YMnGeO5 (space group P-1) by HSE06 hybrid DFT => calculated widest band gap in the vicinity of the Fermi level 3.200 eV, calculated energy gap between occupied and unoccupied states 3.200 eV, largest local magnetic moment (spin contribution) 3.433 μB
Bi₂Cl₉Cs₃ (space group P321), Pb substitutional on Bi (PbBi), on 1 of 4 sublattice sites by HSE06 hybrid DFT => calculated widest band gap in the vicinity of the Fermi level 2.924 eV, calculated energy gap between occupied and unoccupied states 0.656 eV, total spin moment per cell 1 μB, largest local magnetic moment (spin contribution) 0.209 μB [expt.: undoped Bi2Cl9Cs3 (Pnma): optical gap 3.28 eV (spectroscopic ellipsometry)]
Cd₃Hg₂MgTe₆ (space group P3m1), neutral Te monovacancy (VTe) (next to 4 Hg), periodic cell with 36 atoms by HSE06 hybrid DFT => calculated widest band gap in the vicinity of the Fermi level 0.779 eV, calculated energy gap between occupied and unoccupied states 0.779 eV
MgBeZn2O4 (space group I-42m), Au substituting for Mg, 1 in 4 by PBEsol+SOC => calculated widest band gap in the vicinity of the Fermi level 0.868 eV, calculated energy gap between occupied and unoccupied states 0.000 eV
Cl₁₇PW₆ (space group Imm2), neutral interstitial Cl (Clᵢ), periodic cell with 24 atoms by r2SCAN meta-GGA => calculated widest band gap in the vicinity of the Fermi level 0.295 eV, calculated energy gap between occupied and unoccupied states 0.291 eV
Ge₂SSnTe₂ (space group Pm), Li substitutional on Sn (LiSn) (next to 3 S and 3 Te), on 1 of 4 sublattice sites by HSE06 hybrid DFT => calculated widest band gap in the vicinity of the Fermi level 0.451 eV, calculated energy gap between occupied and unoccupied states 0.000 eV
Ni₃O₆Pt (space group R3) by r²SCAN+rVV10 => calculated widest band gap in the vicinity of the Fermi level 0.549 eV, calculated energy gap between occupied and unoccupied states 0.549 eV
AsI₆MnTl (space group P312), neutral interstitial I (Iᵢ), periodic cell with 27 atoms by HSE06 hybrid DFT => calculated widest band gap in the vicinity of the Fermi level 1.347 eV, calculated energy gap between occupied and unoccupied states 0.853 eV, total spin moment per cell 14 μB, largest local magnetic moment (spin contribution) 4.501 μB
ordered Ga₀.₆₂₅Al₀.₃₇₅Sb (space group Cmm2) by HSE06 hybrid DFT => calculated widest band gap in the vicinity of the Fermi level 1.020 eV, calculated energy gap between occupied and unoccupied states 1.020 eV
AlAs₄Ga₅Sb₂ (space group P3m1), In substitutional on Ga (InGa) (site 1 of 5), on 1 of 20 sublattice sites by HSE06 hybrid DFT => calculated widest band gap in the vicinity of the Fermi level 0.367 eV, calculated energy gap between occupied and unoccupied states 0.367 eV
S₅SeZn₆ (space group P31m) by r2SCAN meta-GGA => calculated widest band gap in the vicinity of the Fermi level 2.594 eV, calculated energy gap between occupied and unoccupied states 2.594 eV
AgCuHgS₄Si (space group I4̄), Cl substitutional on S (ClS), on 1 of 16 sublattice sites by HSE06 hybrid DFT => calculated widest band gap in the vicinity of the Fermi level 1.165 eV, calculated energy gap between occupied and unoccupied states 0.000 eV
ordered Cd₁.₅Zn₀.₅SnO₄ (space group Imm2) by DFT (PBEsol) => calculated widest band gap in the vicinity of the Fermi level 0.355 eV, calculated energy gap between occupied and unoccupied states 0.355 eV
Ga4Al2AsSb5 (space group P1) by HSE06 hybrid DFT => calculated widest band gap in the vicinity of the Fermi level 1.134 eV, calculated energy gap between occupied and unoccupied states 1.134 eV
CrMgO₄ (space group C2/m), neutral Mg monovacancy (VMg) (site 2 of 2), periodic cell with 24 atoms by HSE06 hybrid DFT => calculated widest band gap in the vicinity of the Fermi level 1.646 eV, calculated energy gap between occupied and unoccupied states 1.646 eV, total spin moment per cell 2 μB, largest local magnetic moment (spin contribution) 0.713 μB
InTe, neutral Te monovacancy (VTe) in a sheet, periodic cell with 36 atoms by SCAN => calculated widest band gap in the vicinity of the Fermi level 0.643 eV, calculated energy gap between occupied and unoccupied states 0.643 eV